{"compound": "SrB2PtO6", "space_group": "R-3", "system": "at p = 6 GPa", "method": "PBEsol", "V/N [Å³/atom]": 10.9}
{"compound": "HfSi5C6", "space_group": "R3", "system": "-1.5% biaxial strain in the (0001) plane", "method": "rMS-RPBEl", "V/N [Å³/atom]": 11.0}
{"compound": "NbNi3", "space_group": "Pmmn", "experiment": "volume = 12.32 Å³/atom (diffraction)", "method": "PET-OMAD-S (machine-learned potential)", "V/N [Å³/atom]": 11.9}
{"compound": "CsBe4P3", "space_group": "P4/mmm", "system": "at p = 4 GPa", "method": "HSE06", "V/N [Å³/atom]": 15.9}
{"compound": "MgPb2SnTe2S2", "space_group": "P2/m", "method": "r2SCAN", "V/N [Å³/atom]": 28.3}
{"compound": "AgBO2", "space_group": "C2/c", "method": "HSE06+D3", "V/N [Å³/atom]": 12.3}
{"compound": "YSi2", "space_group": "Fddd", "experiment": "YSi2 (P6/mmm): volume = 17.53 Å³/atom (diffraction)", "method": "PBEsol", "V/N [Å³/atom]": 18.7}
{"compound": "AlZn3", "space_group": "R-3m", "system": "(0001)-plane biaxial strain: -1.5%", "method": "r2SCAN", "V/N [Å³/atom]": 14.8}